Formula & Symmetry & Theory & E$_{f}$ [eV atom⁻¹] & measured \\
\hline
HgNa$_{2}$Rb$_{2}$As$_{2}$ & R$\bar{3}$m, No. 166 & r2SCAN+rVV10 & -0.47 & - \\
MgK$_{2}$B$_{4}$N$_{4}$H$_{20}$ & I4$_{1}$/a, No. 88 & r²SCAN & -0.45 & - \\
BiBaF$_{7}$ & Pa$\bar{3}$, No. 205 & r²SCAN & -2.83 & - \\
In$_{3}$Ag$_{8}$Sr$_{3}$ & Immm, No. 71 & r²SCAN & -0.26 & - \\
Ag5Au2Bi & Immm & r²SCAN & 0.05 & - \\
ZnIr$_{8}$Y$_{3}$ & R3m, No. 160 & r²SCAN & -0.63 & - \\
SmSrLiS$_{3}$ & C2/m, No. 12 & r²SCAN & -2.21 & - \\
C$_{18}$H$_{26}$Cl$_{2}$N$_{2}$ & P$\bar{1}$, No. 2 & r2SCAN+rVV10 & -0.17 & - \\
IrFe$_{5}$ & P4/mmm, No. 123 & r²SCAN & -0.10 & - \\
C$_{24}$H$_{10}$N$_{2}$Na$_{2}$O$_{18}$Zn$_{4}$ & C2/m, No. 12 & r2SCAN+rVV10 & -0.76 & - \\
InY$_{2}$O$_{4}$Br & Cmcm, No. 63 & r²SCAN & -2.97 & - \\
AlAg$_{2}$Pd$_{2}$Sr & Cmmm, No. 65 & r²SCAN & -0.48 & - \\
beta-CeS$_{2}$ & - & r²SCAN & -2.06 & CeS2 (phase not stated): formation enthalpy -153.9 kcal/mol (298 K) \\
CoZrH$_{3}$ & Cmcm, No. 63 & r²SCAN & -0.44 & - \\
Rb4GeBr6 & R-3c & r2SCAN+rVV10 & -1.63 & - \\
Ga$_{2}$La$_{8}$Ge & C2/m, No. 12 & r²SCAN & -0.42 & - \\
InCo$_{2}$Pr & Pmma, No. 51 & r²SCAN & -0.23 & - \\
Rb3LaCe2Te6 & C2/m & r2SCAN+rVV10 & -1.69 & - \\
AlNa$_{3}$H$_{6}$ & Fm$\bar{3}$m, No. 225 & r²SCAN & -0.23 & AlNa3H6 (P21/c): formation enthalpy -238 kJ/mol, or -0.247 eV per atom \\
AmCs$_{2}$O$_{2}$F$_{4}$ & C2/m, No. 12 & r²SCAN & -2.87 & - \\
Ba3MgU2O9 & P-3m1 & r2SCAN+U & -3.42 & - \\
WTe$_{2}$I & Pmmn, No. 59 & r2SCAN+rVV10 & -0.07 & - \\
SrPdUO6 & P-31c & r²SCAN & -2.39 & - \\
Am$_{4}$Mn$_{3}$NiO$_{12}$ & P$\bar{1}$, No. 2 & r2SCAN+U & -2.62 & - \\